DFT results

## tetragonal La4PTe3 (I4/mmm, tetragonal)
r2SCAN+rVV10 results
width of hyperbolic range: 0.00 eV
mean interband ε2 from 800 to 2500 nm: 5.2

## monoclinic Pu2GaCsCl8 (P2/m, monoclinic)
r2SCAN+rVV10 shifted to the HSE06 gap results
onset of direct absorption at 1 per μm: 3.29 eV
calculated onset above band gap: 0.17 eV
onset of direct absorption at 10 per μm: 5.51 eV
direct absorption at 589 nm: 0.00 per μm
efficiency of an ideal solar cell 0.5 μm thick by direct absorption: 1.3 %

## cubic HgNi4Np (F-43m, cubic)
DFT-r2SCAN results
mean Bader charge (Np): 1.40 e
mean Bader charge (Ni): -0.27 e
mean Bader charge (Hg): -0.32 e

## triclinic C15H16O5 (P-1, triclinic)
r2SCAN+rVV10 results
mean Bader charge (C): 0.34 e
mean Bader charge (H): 0.06 e
mean Bader charge (O): -1.18 e

## monoclinic Bi2AuPdBa (P21/m, monoclinic)
r2SCAN+rVV10 results
nearest neighbours (Pd–Bi): 2.73 Å
nearest neighbours (Au–Bi): 2.89 Å
nearest neighbours (Ba–Au): 3.41 Å

## V3Fe2Pt3 (Immm)
DFT-r2SCAN results
nearest neighbours (V–Fe): 2.55 Å
nearest neighbours (Fe–Pt): 2.63 Å
nearest neighbours (V–Pt): 2.69 Å
nearest neighbours (Pt–Pt): 2.73 Å

## monoclinic In2Au (C2/m, monoclinic)
DFT-r2SCAN results
volume: 23.0 Å³ per atom
measured: In2Au (Fm-3m): volume = 22.91 Å³/atom (diffraction)

## RbBeScO3 (P21/m)
DFT-HSE06 results
calculated least direct gap: 5.88 eV
calculated band gap with spin-orbit coupling: 5.79 eV